Benchmark for Yb3Sn5 (Cmcm)

### Volume
| source | value | notes |
|---|---|---|
| r2SCAN | 26.42 Å³/atom | calculated |
| experiment | 26.99 Å³/atom | 293 K, diffraction |